DFT results

At the HSE level, tetragonal GaPtBaGe2 [I4mm] shows a V/N of 21.7 Å3/atom.
At the r²SCAN level, FeB-type TiSi shows a V/N of 14.8 Å3/atom.
According to r²SCAN, orthorhombic Pt2YbAs2 [Fmmm] has a V/N of 19.2 Å3/atom.
At the GGA-PBEsol level, MnCuCo4Sn2 [P4/mmm] (2 + 2 superlattice) shows a V/N of 12.7 Å3/atom.
Experiment gives ZnS (P63mc) a volume of 19.81 Å³/atom (diffraction). According to CHGNet 0.3.0 (machine-learned potential), wurtzite ZnS [P63mc] has a V/N of 20.3 Å3/atom.
At the PET-OMat-S (machine-learned potential) level, trigonal MoCs2I3Br3 [P-3m1] (m/n superlattice, m = 2, n = 2) shows a V/N of 42.6 Å3/atom.
According to r²SCAN, orthorhombic Ru2V3Nb3 [Amm2] (m/n superlattice, m = 1, n = 1) has a V/N of 15.1 Å3/atom.
At the GGA-PBEsol level, orthorhombic VNbIn2O8 [Amm2] (m/n superlattice, m = 1, n = 1) shows a V/N of 14.1 Å3/atom.
When TiYGe (P4/nmm) is measured, the volume is 20.85 Å³/atom (diffraction). At the SevenNet-0 (machine-learned potential) level, tetragonal TiYGe [P4/nmm] shows a V/N of 21.2 Å3/atom.
According to GGA-PBEsol, MgSiAsP [I212121] (1 + 1 superlattice) has a V/N of 22.0 Å3/atom.
At the r²SCAN level, orthorhombic Ti2HfN [Cmc21] shows a V/N of 14.9 Å3/atom.
In the lab, Ir3Ti (Pm-3m) shows a volume of 14.36 Å³/atom (diffraction). At the GGA-PBEsol level, L12 Ir3Ti shows a V/N of 14.1 Å3/atom.
According to N12, tetragonal NiPdSi [P4/nmm] has a V/N of 12.5 Å3/atom.
According to PET-MAD-S 1.6 (machine-learned potential), trigonal BiAl2Cs2AsH2 [P3m1] (m/n superlattice, m = 2, n = 2) has a V/N of 27.4 Å3/atom.
At the EAM (force field) level, Co2PtNi3 [P3m1] shows a V/N of 11.6 Å3/atom.
At the r²SCAN level, monoclinic TiZrNi2 [Pm] (m/n superlattice, m = 1, n = 1) shows a V/N of 15.1 Å3/atom.
Experiment gives CuKC2 (P42/mmc) a volume of 22.92 Å³/atom (diffraction). According to GGA-PBEsol, tetragonal CuKC2 [P4/mmm] has a V/N of 22.0 Å3/atom.
According to GGA-PBEsol, orthorhombic Rh3RuZr2Hf2 [Amm2] (m/n superlattice, m = 1, n = 1) has a V/N of 17.3 Å3/atom.
At the SevenNet-0 (machine-learned potential) level, rhombohedral GaAlZnCoSc4 [R3m] (m/n superlattice, m = 1, n = 1) shows a V/N of 18.1 Å3/atom.
Measurements on MgSiP2 (I-42d) find a volume of 20.65 Å³/atom (diffraction). According to SCAN+rVV10, chalcopyrite MgSiP2 has a V/N of 20.6 Å3/atom.
According to MACE-MPA-0 (machine-learned potential), orthorhombic NiCoSi [Pnma] has a V/N of 10.7 Å3/atom.
At the DFT-LDA level, trigonal Ag2CaSrP2 [P-3m1] shows a V/N of 20.8 Å3/atom.
At the GGA-PBEsol level, tetragonal Al2CuRu2 [I4mm] shows a V/N of 13.0 Å3/atom.
At the SevenNet-0 (machine-learned potential) level, orthorhombic Cr5W [Cmmm] shows a V/N of 12.4 Å3/atom.
At the r²SCAN level, Zr2Mn2Zn6CuHg [R3m] (2 + 2 superlattice) shows a V/N of 15.7 Å3/atom.
At the r²SCAN level, trigonal Ga2CuNi3Hf2 [P3m1] shows a V/N of 14.3 Å3/atom.
At the PET-OMat-S (machine-learned potential) level, cubic InNiCoCd [F-43m] (remark: not the ground state) shows a V/N of 15.3 Å3/atom.
At the EAM (force field) level, tetragonal CuMoTi [P4/nmm] shows a V/N of 15.2 Å3/atom.
According to PET-MAD-S 1.6 (machine-learned potential), trigonal Ag2KFrTe2 [P-3m1] has a V/N of 35.6 Å3/atom.
According to MACE-MPA-0 (machine-learned potential), orthorhombic Ir7CoFe4 [Cmmm] (remark: not the ground state) has a V/N of 13.5 Å3/atom.
In the lab, NaKTe (Pnma) shows a volume of 33.78 Å³/atom (diffraction). According to PET-MAD-S 1.6 (machine-learned potential), tetragonal NaKTe [P4/nmm] has a V/N of 34.5 Å3/atom.
According to WC, B2 LiMg [Pm-3m] has a V/N of 20.1 Å3/atom.